How well do first-principles methods describe Na2Ba6Nb2O9(PO4)2 (P-3m1)?

Volume. Calculations give 14.76 Å³/atom with HSE06 and 14.75 Å³/atom with r2SCAN. Experiment gives 14.69 Å³/atom (diffraction).